DFT results

We ran PBEsol on a (001) slab of Sn2Sr5 (about 8 Å thick, with In for the outermost Sn) and found that its average nearest-neighbor distance ⟨d_NN⟩ is 3.303 angstrom, its geometric thickness (center to center of the outermost atoms) is 6.971 angstrom and its nearest-neighbour distance from a substitution site to the rest of the slab is 3.207 angstrom.

We ran WC on a neutral Al-on-P antisite (site 3 of 8) in GaAl7P8 [P3m1] (48-atom cell, from the pure elements) (remark: doubtful: it includes the strain energy of another functional's geometry) and found that its E_form is 4.3 eV.

When a (110)-oriented PtGdSi surface [I41md, no. 109] (5.8 Å film) is calculated with PBEsol, the magnetization M is 2.4 μ_B/atom.

We ran HSE06 on a zirconium substitutional on hafnium in Nb2Ti3HfN6 [P4/mmm, no. 123] (1 in 4) (remark: doubtful: it includes the strain energy of another functional's geometry) and found that its energy of substitution is 0.0 eV.

We ran HSE06 on a (100)-oriented Zn3Be2SSe4 surface [I-4m2, no. 119] (5.7 Å film) and found that its theoretical direct gap E_g,dir is 3.114 eV.

We ran r2SCAN on a phosphorus substitutional on arsenic in Zr2ScAs [Cmcm, no. 63] (1 in 6) and found that its density of electronic states g(E) within roughly 0.4 eV on either side of the Fermi level is 0.816 states/eV per atom.

We ran vdW-DF2 on a free-standing 2D crystal of ReMoS3Te [Pm, no. 6] (1 layer) (remark: doubtful: it includes the strain energy of another functional's geometry) and found that its E_f is -0.3 eV/atom.

We ran r2SCAN+rVV10 on Ir2Cr [Cmcm, no. 63] and found that its average volume per atom is 13 Å³ per atom.

When the (10-10) surface of RbKNaSb [P-3m1] (14.6 Å film) is calculated with MS1, the IP is 2.3 eV.

We ran r2SCAN on Mn6SiGe3 [R3m, no. 160] and found that its density of electronic states g(E) within roughly 0.4 eV on either side of the Fermi level is 0.567 states/eV per atom, its spin polarisation in the vicinity of the Fermi level is -41.45 %, its maximum local spin moment is 2.796 μB and its ΔE_mix vs. R-3m Mn3Ge2 and R-3m Mn3Si2 is 0.131 meV per atom.

We ran PBEsol on a (100)-oriented tantalum phosphide surface [I41md, no. 109] (5.0 Å film) and found that its E_vac − E_F is 4.8 eV.

We ran r2SCAN on Pb2YSbO6 [C2/m, no. 12] and found that its length of lattice vector a is 10.04 angstrom, its b-axis length is 5.853 angstrom and its length of lattice vector c is 5.954 angstrom.

When the (100) surface of ZrGaSe [P4/nmm] (5.5 Å film) is calculated with LDA (remark: doubtful: it includes the strain energy of another functional's geometry), the E_surf is 1.6 J m-2.

When a (110)-oriented Bi2LaSb2 surface [Cmcm, no. 63] (8.8 Å film) is calculated with LDA, the theoretical band gap is 0.0 eV.

We ran BEEF-vdW on IrMnSi2 [C2/m, no. 12] and found that its average volume per atom is 12 Å³ per atom.

We ran GAM on CdSnWO6 [P42nm] and found that its direction-averaged hole mass m_h (harmonic mean) is 2.174 m₀.

We ran PBEsol on a (10-10) slab of Ga5Ba (about 8 Å thick, with Al for the outermost Ga) and found that its E_vac − E_F is 4.0 eV.

When gold [Im-3m, no. 229] is calculated with r2SCAN, the average volume per atom is 18 Å³ per atom. In experiments on Au (Fm-3m), the volume is 16.96 Å³/atom (diffraction).

We ran HSE12s on a neutral H interstitial in NbPt6Sn [P4/mmm] (32-atom cell) and found that its density of electronic states g(E) within roughly 0.4 eV on either side of the Fermi level is 0.444 states/eV per atom.

When Cr3V [P4/mmm, no. 123] is calculated with N12, the density of electronic states g(E) within roughly 0.4 eV on either side of the Fermi level is 0.684 states/eV per atom.

When Mg5Sb [Cmmm, no. 65] is calculated with r2SCAN+rVV10, the density of electronic states g(E) within roughly 0.4 eV on either side of the Fermi level is 0.370 states/eV per atom.

We ran vdW-DF2 on a neutral titanium monovacancy in Cu4Ti3Si2 [P-62m, no. 189] (27-atom cell, from the pure elements) (remark: doubtful: it includes the strain energy of another functional's geometry) and found that its E_form is 1.7 eV.

When a neutral C interstitial in Nb2Pd9Sb [P4/mmm] (24-atom cell, from the pure elements) is calculated with HSE06 (remark: doubtful: it includes the strain energy of another functional's geometry), the E_form is 1.6 eV.

We ran r2SCAN on a cadmium substitutional on silver in AgPd3Ca2As4 [P-4m2, no. 115] (1 in 4) and found that its density of electronic states g(E) within roughly 0.4 eV on either side of the Fermi level is 0.332 states/eV per atom.